Mn6NiBi2 (space group P-62m); GGA-PBEsol (remark: doubtful); magnetization M: 0.03 μB per atom
AlB2Fe2 MAB phase, applied [100]–[001] shear of +5.4%; r²SCAN; magnetization M: 0.60 μB per atom; vs experiment: unstrained AlB2Fe2 (orthorhombic AlB2Fe2 type, Cmmm): saturation moment per atom = 0.5 μB (powder, SQUID magnetometry)
tetragonal AmO2 (americium(IV) oxide) (space group No. 136); r2SCAN-L; magnetization M: 1.67 μB per atom
cubic CoGaNbRu (space group No. 216), lattice parameters set to NbRuCoAl values; LAK; magnetization M: 0.25 μB per atom
monoclinic nickel tungsten oxide; PBEsol+U (remark: not the ground state); magnetization M: 0.33 μB per atom
Fe5Al3 (space group Im-3m), +2% biaxial strain in the (001) plane, other dimensions held; HSEsol; magnetization M: 1.62 μB per atom
Fe2Co (space group Cmcm); GGA-PBEsol; magnetization M: 2.25 μB per atom
hexagonal BFe6Si2 (space group No. 189), ε_biax = +3% in the (0001) plane; GGA-PBEsol; magnetization M: 1.32 μB per atom
rhombohedral Al3VZr2 (space group No. 166), AFM stacking of FM (10-10) layers; HSE; magnetization M: 0.00 μB per atom
orthorhombic CaMn2O5 (space group No. 59), +3% [001] uniaxial strain, lateral dimensions fixed; r²SCAN; magnetization M: 0.00 μB per atom
trigonal Co9FePt2 (space group No. 156), ε_biax = +2% in the (11-20) plane; r²SCAN; magnetization M: 1.66 μB per atom
tetragonal Co2MnPd2 (space group No. 107); HISS; magnetization M: 1.69 μB per atom
monoclinic Ag2MnSb2Se6 (space group No. 5), C2 ordering, 67% unlike pairs; EV93; magnetization M: 0.35 μB per atom
tetragonal BiCoRh2 (space group No. 139), FM configuration; r²SCAN; magnetization M: 0.57 μB per atom
tetragonal Al5CoTi2 (space group No. 123); LDA+SOC; magnetization M: 0.05 μB per atom
tetragonal BaFeHO2 (space group No. 123), up-up-down spin configuration; r²SCAN; magnetization M: 0.29 μB per atom
orthorhombic Al3Co4Ge (space group No. 47), -3% [001] uniaxial strain, lateral dimensions fixed; TASK; magnetization M: 0.21 μB per atom
Co3Ni (space group P-6m2), at 8 GPa; vdW-DF-cx; magnetization M: 1.33 μB per atom
orthorhombic FeGdGe2 (space group No. 63); HSE (remark: doubtful: it relaxed to a cell whose proportions differ from the given one's by over 8%); magnetization M: 2.50 μB per atom
orthorhombic BaMn2NP (space group No. 63); HSE (remark: not the ground state); magnetization M: 1.26 μB per atom
tetragonal Co4NbTi5 (space group No. 123), under 9 GPa pressure; DFT-LDA; magnetization M: 0.00 μB per atom
hexagonal iron monogermanide; DFT-LDA; magnetization M: 0.64 μB per atom; vs experiment: FeGe (P213): net moment = 0.5 μB/atom (on a bulk sample)
orthorhombic Co5MoPtTa (space group No. 38); HSE; magnetization M: 0.80 μB per atom
trigonal CdCo7O8 (space group No. 156); r²SCAN (remark: not the ground state); magnetization M: 1.31 μB per atom